DFT (r2SCAN) gives intermetallic Y3NiAg (C2/m) an E_form of -0.23 eV atom⁻¹. r²SCAN+rVV10 predicts that the potassium sodium selenide KNa5Se3 (Cmcm) has an E_form of -1.22 eV atom⁻¹. r²SCAN+U gives the yttrium nickel palladium oxide Y2NiPdO6 (C2/m) an E_form of -2.40 eV atom⁻¹. r²SCAN+rVV10 gives Sn3Br5Cl (Cmmm) an E_form of -0.83 eV atom⁻¹. DFT (r2SCAN) gives intermetallic Zr2Ni6Ga (P-3m1) an E_form of -0.41 eV atom⁻¹. DFT (r2SCAN) gives the calcium nickel aluminum silicide CaNiAlSi2 (I-4m2) an E_form of -0.53 eV atom⁻¹. r²SCAN+rVV10 predicts that C6H2Cl4InN2S4 (Cmcm) has an E_form of -0.19 eV atom⁻¹. DFT (r2SCAN) predicts that Sc2SnC MAX phase has an E_form of -0.79 eV atom⁻¹. DFT (r2SCAN) gives the strontium gold gallium germanide SrAuGa2Ge (Imm2) an E_form of -0.53 eV atom⁻¹. DFT (r2SCAN) gives Sc4CS3 (I4/mmm) an E_form of -1.79 eV atom⁻¹. r²SCAN+rVV10 predicts that RbMg4Bi2Sb (P4/mmm) has an E_form of -0.52 eV atom⁻¹. DFT (r2SCAN) predicts that NaLi2Np2O7 (I4/mmm) has an E_form of -2.77 eV atom⁻¹. r²SCAN+rVV10 predicts that Ba6RhP2Br3 (C2/m) has an E_form of -1.61 eV atom⁻¹. DFT (r2SCAN) gives YScAu4Ga2 (R-3m) an E_form of -0.66 eV atom⁻¹. DFT (r2SCAN) predicts that the hafnium rhodium germanide Hf2RhGe2 (C2/m) has an E_form of -0.80 eV atom⁻¹. DFT (r2SCAN) predicts that orthorhombic SrCeO3 has an E_form of -3.43 eV atom⁻¹. Experiment gives SrCeO3 (Pnma) a formation enthalpy of -1687 kJ/mol, or -3.497 eV/atom (298.15 K, solution calorimetry in HCl + KI). r²SCAN+rVV10 predicts that TlYGeTe3 (P21/m) has an E_form of -0.81 eV atom⁻¹. DFT (r2SCAN) predicts that the nickel rhodium germanide Ni3RhGe2 (Pmc21) has an E_form of -0.34 eV atom⁻¹. DFT (r2SCAN) predicts that intermetallic Zr2PtCu (P21/m) has an E_form of -0.69 eV atom⁻¹. DFT (r2SCAN) predicts that C14 NbCo2 has an E_form of -0.07 eV atom⁻¹. Measurements on NbCo2 (Fd-3m) find a formation enthalpy of -13.7 kcal/mol (298 K). r²SCAN+rVV10 gives C8H5F3N2O (P-1) an E_form of -0.48 eV atom⁻¹. DFT (r2SCAN) gives the cobalt aluminum silicide Co3Al2Si (P4/mmm) an E_form of -0.52 eV atom⁻¹. DFT (r2SCAN) gives A-type Lu2O3 (P-3m1) an E_form of -3.78 eV atom⁻¹. In experiments on Lu2O3 (cubic, Ia-3), the formation enthalpy is -1878.2 kJ/mol (298 K). DFT (r2SCAN) predicts that intermetallic CaRhAl (Pnma) has an E_form of -0.70 eV atom⁻¹. r²SCAN+rVV10 predicts that Bi3PS3 (P21/m) has an E_form of -0.25 eV atom⁻¹. DFT (r2SCAN) gives Li3PdPu2Se6 (C2/m) an E_form of -1.35 eV atom⁻¹. r²SCAN+rVV10 predicts that BaLaSb2Se6 (P21/c) has an E_form of -1.28 eV atom⁻¹. r²SCAN+rVV10 gives LiCrP2Se6 (C2) an E_form of -0.57 eV atom⁻¹. r²SCAN+U predicts that NaBaFeAmO6 (F-43m) has an E_form of -2.30 eV atom⁻¹. DFT (r2SCAN) predicts that intermetallic In5Sn7 (Pmm2) has an E_form of 0.14 eV atom⁻¹. DFT (r2SCAN) predicts that intermetallic FeRh4Zn2In (P4/mmm) has an E_form of -0.43 eV atom⁻¹. r²SCAN+rVV10 gives TlNpBr6 (R-3) an E_form of -1.22 eV atom⁻¹.